First-principles data

Au-Ag-In-Sn compound Au3Ag2In2Sn3 in Pm, monoclinic, pressurized to 6 GPa
functional: r2SCAN
cell volume per atom: 21.1 Å3/atom

Tl2Pb2CuO6 in I4/mmm
functional: PBE
cell parameter a: 3.831 Å
length of lattice vector c: 23.29 Å
density ρ: 9.547 g/cm^3
⟨d_NN⟩: 2.117 Å
shortest O nearest-neighbour distance: 1.916 Å
distance from O to its farthest first-shell neighbor: 2.075 Å

Ge1 O12 Si4 Sn1 in C2, monoclinic
functional: RPBE
electron effective mass m*: 0.82 m_0

Ge1 Mg1 O6 Si1 Zn1 in R3, rhombohedral, biaxially strained by +1.5% in the (0001) plane
functional: HSE06
calculated electronic band gap: 4.97 eV

Al4P3As in P-4m2, +2.25% biaxial strain in the (001) plane
functional: PBE
lowest Γ-point phonon frequency excluding acoustic modes (imaginary reported as negative): 99.04 cm^-1
direction-averaged optical dielectric constant: 8.592
directionally averaged long-wavelength refractive index: 2.931

calcium gallium nitride Ca6GaN5 in P6_3/mcm, hexagonal
functional: MACE-MPA-0 (machine-learned potential)
formation energy from the elements: -0.85 eV atom⁻¹

niobium tungsten chromium nitride Nb2WCrN4 in Amm2, orthorhombic, biaxially strained by +1% in the (001) plane
functional: PBEsol
DOS within ~0.2 eV of E_F: 0.390 states/eV per atom
spin polarisation near the Fermi level: 57.47 %
maximum spin magnetic moment on a single atom: 1.494 μB
E_strain: 4.418 meV/atom
mean in-plane normal stress in the tension-positive convention: 7.198 GPa

MoReS3Se in P3m1
functional: r2SCAN
remark: doubtful: it includes the strain energy of another functional's geometry
formation energy from the elements: -0.58 eV atom⁻¹

indium gallium aluminum oxide In2GaAlO6 in Cm, monoclinic
functional: PBE+D3(BJ)
electron effective mass m*: 0.22 m_0

vanadium tungsten oxide VWO5 in I4mm, tetragonal, pressurized to 7.5 GPa
functional: CHGNet 0.3.0 (machine-learned potential)
remark: doubtful: it relaxed to a cell whose proportions differ from the given one's by over 8%
cell volume per atom: 15.8 Å3/atom

ZnGa2S4 (zinc thiogallate) in Ama2, orthorhombic
functional: PBE
energy difference ΔE with respect to the I-4 ordered configuration: 17.59 meV/atom

Ge1 Si3 in Pmn2_1, orthorhombic, biaxially strained by -0.75% in the (001) plane
functional: HSE06@PBE
remark: doubtful: the k-points may have missed a band edge, or a crossing of bands
calculated electronic band gap: 1.10 eV

BiVSe4 in P3m1
functional: MACE-MPA-0 (machine-learned potential)
remark: doubtful: it includes the strain energy of another functional's geometry
formation energy from the elements: -0.26 eV atom⁻¹

Ge2 Si7 Sn7 in P3m1, trigonal
functional: PBEsol
cell volume per atom: 26.2 Å3/atom

niobium molybdenum sulfide NbMoS4 in R3m, rhombohedral
functional: PET-OMat-S (machine-learned potential)
remark: doubtful: it includes the strain energy of another functional's geometry
formation energy from the elements: -0.91 eV atom⁻¹

Al-Ni compound AlNi in R-3m, rhombohedral, fixed AlCu cell
functional: PBEsol
⟨d_NN⟩: 2.581 Å
mean bond length between the Ni site and its 12 nearest neighbours: 2.666 Å

zirconium molybdenum nitride ZrMo3N4 in P-3m1, trigonal
functional: PBEsol
lowest Γ-point phonon frequency excluding acoustic modes (imaginary reported as negative): 137.5 cm^-1

SnC (tin carbide) in P6_3mc, hexagonal
functional: GW (G0W0 from PBEsol)
calculated min. direct gap: 1.379 eV

ScInAl2N4 in P3m1
functional: PET-MAD-S 1.6 (machine-learned potential)
remark: without LO-TO splitting
highest optical phonon frequency at Γ: 824 cm^-1

La1 O1 P1 Zn1 in P4/nmm, tetragonal
functional: GW (G0W0 from PBE)
calculated min. direct gap: 1.437 eV
experiment: band gap 1.5 eV (approximate)

NbN (niobium mononitride) in Fm-3m, cubic
functional: r2SCAN
cell volume per atom: 11.0 Å3/atom
experiment: volume 10.47 Å³/atom (diffraction)

magnesium cadmium oxide Mg2CdO3 in C2/m, monoclinic, biaxially strained by +1.5% in the (100) plane
functional: PBEsol
E_strain: 3.512 meV/atom
mean in-plane normal stress in the tension-positive convention: 3.598 GPa

Cs4 Se3 Si3 in Fmm2, orthorhombic, fixed Cs4Si3Te3 cell
functional: r2SCAN
⟨d_NN⟩: 2.926 Å
average first-shell bond length around the Se site: 2.489 Å

Ag2 Ga2 Se3 Te1 in Fmm2, orthorhombic
functional: r2SCAN
Debye characteristic temperature from elastic data: 197.5 K